PBE run on Ge₂N₂O (space group Cmc2₁), (001) biaxial strain, ε∥ = +1%, ε⊥ = 0 finished: electron band mass = 0.31 m₀
WC run on CsNdTe₂ (space group R-3m) (remark: not the ground state) finished: density of states N(E) averaged over approximately EF ± 0.2 eV = 4.012 states/eV per atom, average vF = 0.263 10⁵ m/s, near-EF spin polarization = 100 %, highest spin moment of any atom = 3.209 μ_B
PET-MAD-S 1.6+D3(BJ) (machine-learned potential) run on Ga₃PAs₂ (space group P3m1), ordering with P3m1 symmetry, 33% of pairs unlike finished: average volume per atom = 21.6 Å³ per atom
PBEsol run on cubic perovskite YAlO3 (space group Pm-3m) finished: directional harmonic mean hole mass ⟨1/mh*⟩⁻¹ = 0.741 m₀
HSE06@PBE run on Ge₂TeSe, two-dimensional crystal (remark: doubtful) finished: ionization potential (IP) = 4.51 eV
PBE+D3(BJ) run on Mo₄S₃Se₅ (space group P3m1), (0001) in-plane biaxial strain of -1.6% finished: out-of-plane strain normal to (0001) = 0.616 %
MACE-MPA-0 (machine-learned potential) run on CuHg₃ (space group I4/mmm) finished: average volume per atom = 20.7 Å³ per atom
PET-OMAD-S (machine-learned potential) run on Ga₂In₃AlN₆ (space group Amm2) finished: average volume per atom = 11.0 Å³ per atom
r2SCAN run on SrCaDySbO₆ (space group F-43m) finished: calculated band-gap energy = 0.00 eV
rev-vdW-DF2 run on SnGeO₄ (space group Pnc2), (001) in-plane biaxial strain of -1.5% (remark: doubtful) finished: directional harmonic mean hole mass ⟨1/mh*⟩⁻¹ = 0.740 m₀
SevenNet-0+D3(BJ) (machine-learned potential) run on CdZn₂HgSe₂Te₂ (space group Cmm2) finished: bulk modulus B0 = 49 GPa
PBEsol run on NaW₂S₄ (space group P2/m) finished: average volume per atom = 18.8 Å³ per atom
PBEsol run on Mo6MnSe8 (space group R-3) (remark: doubtful) finished: density of states N(E) averaged over approximately EF ± 0.4 eV = 0.445 states/eV per atom, near-EF spin polarization = 14.60 %
r²SCAN+SOC run on BaAl₂ (space group Fd-3m) finished: average volume per atom = 25.7 Å³ per atom
LDA run on FeOF (space group Pmn21), -2.4% biaxial strain in the (001) plane finished: highest spin moment of any atom = 3.775 μ_B; vs expt.: unstrained FeOF (tetragonal, P42/mnm): ordered moment = 4.8 μB (for Fe, neutron diffraction)
PBEsol run on famatinite-type Cu₃AsSe₄, +1.5% strain applied along the [001] axis finished: density of states N(E) averaged over approximately EF ± 0.2 eV = 0.334 states/eV per atom, strain energy per atom = 0.617 meV per atom, uniaxial stress (tension positive) = 0.636 GPa
PBEsol run on NiPt (space group R-3m) finished: calculated density = 16.20 g/cm3, average nearest-neighbour interatomic distance = 2.602 Å, unit cell dimension a = 2.679 Å, unit-cell edge length c = 12.55 Å, mean distance between the platinum site and the 12 closest atoms = 2.640 Å
HSE06@PBE run on Pb₂AlBiO₆ (space group Fm-3m), P = 8 GPa finished: calculated band-gap energy = 2.06 eV
GFN1-xTB (tight binding) run on gallium monoarsenide (GaAs) (space group P6₃mc), with the lattice vectors of InAs finished: elastic tensor component C44 = 20.72 GPa, Poisson's ratio (Hill) = 0.155, longitudinal acoustic velocity (polycrystalline average) = 3.628 km s⁻¹, speed of sound (shear waves, polycrystal) = 2.317 km s⁻¹, θD^el = 249.4 K; vs expt.: unstrained GaAs (F-43m): Poisson's ratio = 0.24, longitudinal speed of sound = 5.24 km/s, transverse speed of sound = 3.35 km/s (300 K), Debye temperature = 345 K (calorimetric, low-temperature T^3 limit of the heat capacity)
PBEsol+D3(BJ) run on epsilon-indium(II) selenide finished: average volume per atom = 28.2 Å³ per atom
PBE run on HfGe₃O₈ (space group C2/m) finished: average volume per atom = 10.5 Å³ per atom
PBEsol run on Sn₂Ge₃Si₃ (space group Cm), -2% strain applied along the [100] axis finished: strain energy per atom = 4.026 meV per atom, uniaxial stress (tension positive) = -2.579 GPa
AM05 run on Y₃TaO₇ (space group Cmme) (remark: doubtful: it includes the strain energy of another functional's geometry) finished: relative energy E_rel (reference: C2221 structure) = 246.8 meV per atom
PBE+U run on FeHf₂O₅ (space group Cmcm) finished: average volume per atom = 13.7 Å³ per atom
r2SCAN run on ThOs₂B₂ (space group Fddd), (010) in-plane biaxial strain of +0.5% finished: maximum distance from B to its first-shell neighbors = 2.169 Å, out-of-plane strain normal to (010) = -0.377 %
PBEsol run on SrLaScO₄ (space group I4mm) (remark: without LO-TO splitting) finished: ω_max(Γ) = 628 cm⁻¹
r²SCAN0 run on GeTi₂O₆ (space group C2) finished: calculated band-gap energy = 6.52 eV
PBE run on Ti₄S₂Se₃Te₃ (space group P3m1), with the lattice vectors of Mo₄S₂Se₃Te₃ (remark: doubtful) finished: density of states N(E) averaged over approximately EF ± 0.4 eV = 0.712 states/eV per atom
LDA run on CdZn₄S₃Se₂ (space group R3m) finished: directional harmonic mean hole mass ⟨1/mh*⟩⁻¹ = 0.341 m₀
LDA run on delta′-niobium(III) nitride (space group P6₃/mmc), relaxed from the NiAs structure type finished: density of states at the Fermi level = 0.312 states/eV per atom, average vF = 4.364 10⁵ m/s
PBEsol run on Mn3FeSi4 (space group R3), +1.5% shear strain between [1-100] and [11-20] finished: average nearest-neighbour interatomic distance = 2.258 Å, smallest first-neighbour distance of silicon = 2.244 Å, maximum distance from Si to its first-shell neighbors = 2.788 Å
PW91 run on Ag₃Sb (space group Pm-3m) finished: average volume per atom = 20.0 Å³ per atom; vs expt.: Ag3Sb (Pmm2): volume = 18.69 Å³/atom (diffraction)